Computed values

Within HSE06+D3(BJ), Hf2PtTe6 in R-3, No. 148 is found to have a computed energy band gap of 0.28 eV. Within LAK, Nb2MoCu in P4/mmm is found to have a computed energy band gap of 0.00 eV. Mg2Pb5S5Se2 in Cm, No. 8 (in the Mg2Cd5S5Se2 lattice) was studied in DFT-HSE06, where its computed energy band gap equals 1.25 eV. Rb in I41/amd was studied in DFT (LDA), where its computed energy band gap equals 0.00 eV. In experiments on Rb (phase not stated), the band gap is 0 eV (a metal, no gap). Sn2Pb13Si in P3m1, No. 156 was studied in DFT-PBEsol, where its computed energy band gap equals 0.00 eV. Within PBE0, ordered In0.6Al0.4P0.8As0.2 in R3m, No. 160 is found to have a computed energy band gap of 2.27 eV. C18H8N4O2 in C2/m, No. 12 (pressure: 1 GPa) was studied in DD-r²SCANH, where its computed energy band gap equals 3.74 eV. Mg3Pt2In2 in R-3m, No. 166 was studied in BEEF-vdW, where its computed energy band gap equals 0.00 eV. Within DD-RSH-CAM, Sr4Al6O12S in I-43m, No. 217 is found to have a computed energy band gap of 6.13 eV. Within DD-r²SCANH+SOC, Cs6H2ClF3 in Cm is found to have a computed energy band gap of 6.06 eV. Mn3NbZn8 in P3m1 was studied in DFT-r2SCAN, where its computed energy band gap equals 0.00 eV. SiC in P-4m2, No. 115 (biaxially strained by +0.5% in the (001) plane) was studied in DFT-PBEsol, where its computed energy band gap equals 0.00 eV. As measured, unstrained SiC (8-layer polytype, P63mc) has a band gap of 2.8 eV (optical).